First-principles data

TaNbW2 (Fm-3m) by r2SCAN → calculated bandgap 0.0 eV
CsBr (cesium bromide) (P6₃/mmc) by PBEsol → calculated bandgap 4.3 eV; vs observed: CsBr (Pm-3m): band gap 7.3 eV
Cd₃S₂Se (Imm2) by evGW0@PBEsol → calculated bandgap 1.7 eV
LiScPtSi (F-43m), -1% biaxial strain in the (001) plane by DSH → calculated bandgap 1.3 eV
SiC (Imm2), at 2 GPa by AK13 → calculated bandgap 1.0 eV; vs observed: SiC (6H, P63mc) at ambient pressure: band gap 3.02 eV (0 K, indirect)
Ga₃Al₂N₂As₃ (R3m), in the Ga₃Al₂N₂P₃ lattice by HSE06 → calculated bandgap 0.0 eV
Cs₂SeI₄ (I4/mmm), +1.2% (001) biaxial strain by HSE06 → calculated bandgap 2.6 eV
scheelite-type ScVO4 (I41/a), +1% biaxial strain in the (110) plane by optB88-vdW → calculated bandgap 2.3 eV; vs observed: unstrained ScVO4 (I41/amd): optical gap 3.49 eV (77 K, lowest band of the luminescence excitation spectrum)
Pb₃S₂I₂ (C2/m) by rev-vdW-DF2 → calculated bandgap 1.4 eV
Ge₂S₃Te (Pmn2₁), in the Sn₂S₃Te lattice by OFR2 → calculated bandgap 0.0 eV
Au2ZnSiSe4 (I-4) by HLE16 → calculated bandgap 0.9 eV
MnP-type NiSi (Pnma), +4.5% biaxial strain in the (001) plane, other dimensions held by PBEsol → calculated bandgap 0.0 eV; vs observed: unstrained NiSi (Pnma): band gap 0 eV (metallic, no gap)
NbMoSSe₃ (P3m1) by HISS → calculated bandgap 0.0 eV
KTlI₂ (R3m) by PBEsol → calculated bandgap 2.7 eV
LaRhTe (F-43m) by PBEsol → calculated bandgap 0.8 eV
K₂TlVSe₄ (I4̄2m) by AK13 → calculated bandgap 1.9 eV
NiS (Fm-3m) by BLYP → calculated bandgap 0.0 eV; vs observed: NiS (hexagonal NiAs-type, low-temperature phase, P63/mmc): band gap 0.15 eV (single crystal, optical reflectivity)
RbLaO₂ (P6₃/mmc) by r2SCAN → calculated bandgap 4.0 eV
BePb₃STe₃ (R3m) by HSE06 → calculated bandgap 1.1 eV
RuRh₃ (Pmmm) by HISS → calculated bandgap 0.0 eV
TaIr₇ (Fm3̄m) by r2SCAN → calculated bandgap 0.0 eV
In₃BAs₃Sb (Pm) by SOGGA → calculated bandgap 0.0 eV
RbBrF₆ (rubidium hexafluorobromate) (R3̄m), -1.5% (101̄0) biaxial strain by HSE06 → calculated bandgap 5.3 eV
Ca3SrTa2O9 (P63/m) by HSE06 → calculated bandgap 6.2 eV